Calculated properties

Task: estimate the DFT (LDA) result for the (100) SiWO4 surface (Cmmm) (6.4 Å thin film).
Answer: density of states within about 0.2 eV of the Fermi level 0.096 states/eV per atom

Task: estimate the DFT-PBE result for the (110) zinc-blende mercury sulfide surface (6.2 Å thin film).
Answer: calculated band gap 0.89 eV
As measured, HgS (F-43m) has an optical gap of 0.54 eV (film, absorption edge from transmission and reflection).

Q: What does DFT-PBE give for P2-sodium cobalt oxide?
A: The formation energy is -1.28 eV/atom.

Q: What does PBEsol+D3 give for Cl substituting for S (site 3 of 4) in Sb4S4BrI3 (Pm) (1 in 8)?
A: The calculated widest gap near the Fermi level is 1.226 eV and the calculated gap between filled and empty levels is 0.000 eV.

Task: estimate the DFT-PBEsol result for a neutral O vacancy (next to 2 Al, 1 In and 1 Mn) in AlInMnO4 (Imma) (28-atom simulation cell) (remark: not the ground state).
Answer: net spin moment of the cell 20 μB and largest spin moment on one atom 4.383 μB

Q: What does DFT-r2SCAN give for a neutral O vacancy in AuAgO (Cmme) (24-atom simulation cell)?
A: The calculated widest gap near the Fermi level is 1.143 eV and the calculated gap between filled and empty levels is 1.143 eV.

Task: estimate the DFT-PBEsol result for a Hg-on-Al substitution (site 1 of 6) in Al6NiPt3 (P3m1) (16.7% Hg-doped).
Answer: lattice constant a 4.231 Å, lattice constant c 10.33 Å, mean distance from the doped site to its 6 nearest neighbours 2.631 Å and change in volume per atom 4.521 %

Q: What does DFT-PBEsol give for Ga2Al2As3Bi (Pm) (remark: doubtful: it includes the strain energy of another functional's geometry)?
A: The formation energy is -0.18 eV/atom.